DFT results

| Formula | Symmetry | System | experiment | Method | Remark | Atomic volume [Å3/atom] |
|---|---|---|---|---|---|---|
| triclinic CuNbVO$_{6}$ | P1 | - | - | BEEF-vdW | - | 14.3 |
| alpha-selenium dioxide | - | biaxially strained by -3% in the (001) plane | unstrained SeO2 (P42/mbc): volume = 14.58 Å³/atom (139 K, diffraction) | DFT (LDA) | - | 12.9 |
| trigonal Cs$_{2}$YLuS$_{4}$ | P$\bar{3}$m1 | - | - | DFT (LDA) | - | 26.3 |
| monoclinic Ge$_{2}$S$_{3}$Se | Pm | - | - | r2SCAN+rVV10 | - | 20.6 |
| tetragonal Na$_{2}$TlNbO$_{4}$ | I$\bar{4}$2m | biaxially strained by -1% in the (001) plane | - | DFT (LDA) | - | 15.5 |
| trigonal In$_{2}$AlP$_{2}$As | P3m1 | - | - | GFN1-xTB (tight binding) | - | 24.5 |
| CSbO3 | R-3m | - | - | HSE06+D3 | - | 13.2 |
| rhombohedral zirconium nitride | R3m | - | ZrN (Fm-3m): volume = 11.99 Å³/atom (diffraction) | CHGNet 0.3.0 (machine-learned potential) | - | 12.5 |
| CaMg2Cd2 | I4/mmm | - | - | DFT-PBEsol | - | 25.0 |
| Ba2LaZrO6 | C2/m | - | - | MACE-MPA-0 (machine-learned potential) | - | 17.3 |
| tetragonal Ta$_{5}$Rh | P4/mmm | biaxially strained by +1% in the (001) plane | - | PET-OMat-S (machine-learned potential) | - | 17.7 |
| orthorhombic In$_{3}$AlAs$_{3}$Sb | Pmm2 | - | - | DFT-PBEsol | - | 28.1 |
| rhombohedral MgZnO$_{2}$ | R$\bar{3}$m | - | - | vdW-DF2 | - | 10.3 |
| tetragonal Y$_{2}$ZrAs$_{3}$ | I4/mmm | - | - | DFT-r2SCAN | - | 23.0 |
| orthorhombic TiAu$_{5}$ | Cmmm | external pressure of 15 GPa | - | EAM (force field) | - | 16.0 |
| Ba2RhVO6 | Fm-3m | - | - | DFT-PBEsol | - | 12.1 |
| cubic NiRhAl$_{2}$ | Fm$\bar{3}$m | - | - | PET-OMat-S (machine-learned potential) | - | 12.9 |
| orthorhombic thiophosphoryl fluoride | Pmn2$_{1}$ | - | - | r2SCAN+D4 | - | 18.4 |
| ZnTe | F-43m | +1.2% uniaxial strain along [001] | unstrained ZnTe (F-43m): volume = 28.22 Å³/atom (diffraction) | DFT-PBEsol | - | 28.0 |
| rhombohedral HgPb$_{3}$Se$_{3}$Te | R3m | external pressure of 2 GPa | - | DFT-r2SCAN | - | 27.5 |
| tetragonal TaIrRhZn | I$\bar{4}$m2 | -0.75% strain applied along the [001] axis | - | DFT-r2SCAN | - | 14.6 |
| orthorhombic Ga$_{4}$BSb$_{5}$ | Imm2 | - | - | DFT-r2SCAN | - | 26.4 |
| Zr₈CuRuRh₂ | I4/mmm | - | - | DFT-HSE06 | - | 19.1 |
| rhombohedral Hf$_{2}$V$_{3}$Pt | R$\bar{3}$m | -0.75% strain applied along the [0001] axis | - | DFT-PBEsol | - | 15.9 |
| NiCuTe | F-43m | at 20 GPa | - | DFT-HSE06 | - | 14.5 |
| orthorhombic AlMo$_{5}$ | Cmmm | - | - | SevenNet-l3i5 (machine-learned potential) | - | 15.7 |
| rhombohedral BaTiO3 | R3m | +0.8% biaxial strain in the (11-20) plane | unstrained BaTiO3 (R3m): volume = 12.84 Å³/atom (diffraction) | DFT-PBEsol | - | 12.9 |
| orthorhombic In$_{2}$Ga$_{3}$N$_{2}$As$_{3}$ | Imm2 | - | - | MACE-MPA-0 (machine-learned potential) | doubtful: it relaxed to a cell whose proportions differ from the given one's by over 8% | 20.0 |
| orthorhombic Ba$_{2}$IrO$_{3}$ | Immm | - | - | DFT-PBEsol | - | 16.9 |
| orthorhombic GaAl$_{2}$N$_{3}$ | Imm2 | - | - | PET-OMat-S+D3(BJ) (machine-learned potential) | - | 10.8 |
| hexagonal Mg$_{3}$AuGa$_{3}$Ge$_{2}$ | P$\bar{6}$2m | - | - | DFT-r2SCAN | - | 18.2 |
| kesterite copper zinc germanium selenide | - | - | Cu2ZnGeSe4 (I-42m): volume = 21.73 Å³/atom (diffraction) | TPSSh | - | 21.9 |